Calculated properties

Compound; Space group; Theory; Volume per atom [Å3/atom]; measured
NaIn; Fd-3m; r2SCAN; 24.5; volume 24.63 Å³/atom (diffraction)
LiCrB4; P6/mmm; r2SCAN; 8.4; -
orthorhombic B2BeMn2; Cmmm; r2SCAN; 8.4; -
orthorhombic AgAuLa; Pnma; r2SCAN; 24.0; -